Calculated properties

1. monoclinic C2N4O4S3 in C2/c, at 4.5 GPa: DFT-LDA cell volume per atom 12 Å^3/atom [observed: C2N4O4S3 (C2/c) at ambient pressure: volume 15.61 Å³/atom (293 K, diffraction)]
2. cubic RhNiZnGa in F-43m, under biaxial strain of +2.4% in the (110) plane: hybrid DFT (HSE06) calculated VBM–CBM gap 0.0 eV
3. Sb2S3 in R-3c: GLLB-SC calculated direct band gap 2.341 eV [observed: Sb2S3 (Pnma): smallest direct gap 1.72 eV (single crystal, direct, optical absorption)]
4. rhombohedral BaHfP2 in R-3m: PET-MAD-S 1.6 (machine-learned potential) cell volume per atom 24 Å^3/atom
5. tetragonal Ba6ScPbO2 in P4/mmm, ordering with P4/mmm symmetry, 33% of pairs unlike: DFT (PBEsol) DOS within ~0.4 eV of EF 1.071 states/eV per atom, relative energy vs. Fm-3m ordering -2.767 meV/atom
6. Ag2Se in P-3m1: MACE-MPA-0 (machine-learned potential) cell volume per atom 21 Å^3/atom [observed: Ag2Se (P212121): volume 19.86 Å³/atom (290 K, diffraction)]
7. orthorhombic Ni2CuAl in Pmmn: PET-OMat-S (machine-learned potential) (remark: without LO-TO splitting) highest phonon wavenumber at q = 0 (without LO–TO splitting) 331 cm-1
8. orthorhombic Li3Ba2SrAsSb2 in Amm2: DFT (r2SCAN) orientationally averaged effective hole mass (harmonic average) 0.296 m₀